DFT results

Task: estimate the r²SCAN result for tetragonal SrNiSi (P4/nmm, No. 129).
Answer: density of states within about 0.2 eV of the Fermi level 0.573 states/eV per atom, Drude plasma energy (mean over directions) 4.156 eV, Drude plasma energy (in the basal plane) 4.593 eV, Drude plasma energy (along c) 3.104 eV, resistivity times mean free path, ρλ (mean over directions) 15.52 10⁻¹⁶ Ω m² and resistivity times mean free path, ρλ (in the basal plane) 12.68 10⁻¹⁶ Ω m²

Q: What does LDA give for rhombohedral ScBi3Se6 (R3m, No. 160)?
A: The volume is 26.5 Å³/atom.

Q: What does HSE06 give for orthorhombic PbZn3S2Se2 (Cmm2, No. 35)?
A: The volume is 24.2 Å³/atom.

Q: What does r2SCAN+SOC give for trigonal NaCaLaF6 (P3, No. 143) (-1% biaxial strain in the (0001) plane)?
A: The volume is 13.1 Å³/atom.

Q: What does vdW-DF-cx give for monoclinic Ba2SnPbO6 (C2/m, No. 12)?
A: The theoretical band gap is 0.44 eV.

Q: What does r²SCAN give for orthorhombic TaNb2Au6Ga3 (Cmmm, No. 65)?
A: The density of states within about 0.4 eV of the Fermi level is 0.479 states/eV per atom, the highest zone-centre vibration of the computed cell is 196.2 cm⁻¹ and the energy of mixing from NbAu2Ga and TaAu2Ga in the P4/mmm structure is -0.761 meV/atom.

Q: What does LDA give for Bi-I (+3% uniaxial strain along [1-100]) (remark: doubtful: it relaxed to a cell whose proportions differ from the given one's by over 8%)?
A: The volume is 33.8 Å³/atom.
Experiment gives unstrained Bi (R-3m) a volume of 35.38 Å³/atom (diffraction).

Q: What does PET-OMat-S (machine-learned potential) give for cubic Mn2RhIn (F-43m, No. 216) (remark: not the ground state)?
A: The volume is 15.6 Å³/atom.

Task: estimate the PBEsol result for orthorhombic Fr2Se3 (Cmc21, No. 36).
Answer: volume 37.6 Å³/atom

Q: What does PBEsol give for monoclinic Mg4CdZnSe6 (P2/m, No. 10) (remark: without LO-TO splitting)?
A: The top optical phonon is 317 cm-1.

Q: What does LAK give for BaMnWO6 (P312) (+2% uniaxial strain along [11-20])?
A: The net moment is 0.33 μB/atom.

Q: What does r²SCAN give for trigonal SrPbV2O8 (P-3, No. 147)?
A: The energy of formation is -2.32 eV/atom.